Simulation summary

Q: What does HSE06 hybrid DFT give for CuSiO3 [Pnma]?
A: The calculated lowest direct bandgap is 4.14 eV.
Experimentally, CuSiO3 (dehydrated dioptase, R-3) has a band gap of 3.52 eV (powder, 300 K, UV-VIS reflectance).

Task: estimate the HSE06 hybrid DFT result for rhombohedral Ca$_3$AgRuO$_6$ [R$\bar{3}$c].
Answer: calculated lowest direct bandgap 2.29 eV

Q: What does HSE06 hybrid DFT give for monoclinic CaBe$_5$P$_4$ [P2$_1$/c]?
A: The calculated lowest direct bandgap is 1.30 eV.

Task: estimate the HSE06 hybrid DFT result for YScO3 [R3c].
Answer: calculated lowest direct bandgap 6.27 eV

Task: estimate the HSE06 hybrid DFT result for trigonal Mg$_5$VO$_6$ [P$\bar{3}$m1].
Answer: calculated lowest direct bandgap 3.43 eV

Task: estimate the r2SCAN meta-GGA result for monoclinic Sr$_3$CoNbN$_4$ [P2$_1$/c].
Answer: calculated lowest direct bandgap 1.30 eV

Task: estimate the HSE06 hybrid DFT result for magnetite (Fe3O4) [Fd-3m].
Answer: calculated lowest direct bandgap 0.96 eV, ρ 5.16 g/cm3 and energy above the convex hull of competing phases 7 meV/atom
Measurements on it find a density of 5.2 g/cm³ (magnetite, synthetic).

Q: What does r2SCAN meta-GGA give for orthorhombic Ge$_3$Si [Pmma]?
A: The calculated lowest direct bandgap is 0.79 eV.

Q: What does HSE06 hybrid DFT give for MgBeWMoN4 [R3m]?
A: The calculated lowest direct bandgap is 1.16 eV.

Q: What does HSE06 hybrid DFT give for tetragonal Ba$_2$Zn$_4$Mn$_2$As$_2$Te$_5$ [I$\bar{4}$m2]?
A: The calculated lowest direct bandgap is 1.40 eV, the calculated fundamental gap including spin–orbit effects is 1.29 eV and the ρ is 5.57 g/cm3.

Q: What does r2SCAN meta-GGA give for orthorhombic TaSiN$_3$ [Pmn2$_1$]?
A: The calculated lowest direct bandgap is 1.88 eV.

Task: estimate the r2SCAN meta-GGA result for orthorhombic Zn$_3$Be$_2$O$_5$ [Pna2$_1$].
Answer: calculated lowest direct bandgap 2.86 eV

Q: What does HSE06 hybrid DFT give for orthorhombic Cs$_2$MgGe$_4$ [Imm2]?
A: The calculated lowest direct bandgap is 2.20 eV, the calculated fundamental gap including spin–orbit effects is 1.72 eV, the ρ is 3.29 g/cm3 and the energy above the convex hull of competing phases is 68 meV/atom.

Q: What does HSE06 hybrid DFT give for monoclinic Sc$_2$CrMoN$_4$ [C2]?
A: The calculated lowest direct bandgap is 1.44 eV.

Q: What does HSE06 hybrid DFT give for monoclinic Tl$_5$Y$_3$S$_{12}$ [C2]?
A: The calculated lowest direct bandgap is 1.04 eV.

Q: What does HSE06 hybrid DFT give for orthorhombic MnMoO$_4$ [Pnma]?
A: The calculated lowest direct bandgap is 3.96 eV, the calculated fundamental gap including spin–orbit effects is 3.93 eV, the ρ is 4.09 g/cm3 and the energy above the convex hull of competing phases is 7 meV/atom.
As measured, MnMoO4 (C2/m) has a density of 4.05 g/cm³.

Task: estimate the HSE06 hybrid DFT result for wurtzite MnO [P6$_3$mc].
Answer: calculated lowest direct bandgap 2.01 eV, ρ 4.46 g/cm3 and energy above the convex hull of competing phases -106 meV/atom
As measured, MnO (manganosite, Fm-3m) has a density of 5.36 g/cm³.

Task: estimate the HSE06 hybrid DFT result for triclinic Au$_3$AlO$_4$ [P$\bar{1}$].
Answer: calculated lowest direct bandgap 1.55 eV

Task: estimate the HSE06 hybrid DFT result for monoclinic Ge$_2$B$_2$O$_7$ [C2].
Answer: calculated lowest direct bandgap 6.64 eV

Q: What does HSE06 hybrid DFT give for elpasolite Cs$_2$KEuF$_6$?
A: The calculated lowest direct bandgap is 5.35 eV.

Task: estimate the r2SCAN meta-GGA result for triclinic CaSiO$_2$ [P$\bar{1}$].
Answer: calculated lowest direct bandgap 1.24 eV

Q: What does HSE06 hybrid DFT give for AlAsO4 [C2221]?
A: The calculated lowest direct bandgap is 6.28 eV and the ρ is 2.85 g/cm3.
In the lab, AlAsO4 (trigonal, P3121) shows a density of 3.36 g/cm³ (293 K, X-ray density).

Task: estimate the HSE06 hybrid DFT result for rhombohedral Li$_4$OF$_2$ [R$\bar{3}$m].
Answer: calculated lowest direct bandgap 6.49 eV

Task: estimate the HSEsol result for rhombohedral InMoO$_3$ [R3c].
Answer: calculated lowest direct bandgap 1.73 eV, ρ 7.21 g/cm3 and energy above the convex hull of competing phases 153 meV/atom